Computed values

Within HSE06, beta-TaNO (P2_1/c, No. 14) (biaxially strained by +2% in the (001) plane, cell otherwise fixed) is found to have a theoretical smallest direct gap of 3.278 eV. As measured, unstrained TaNO (P21/c) has a smallest direct gap of 2.67 eV (powder, optical).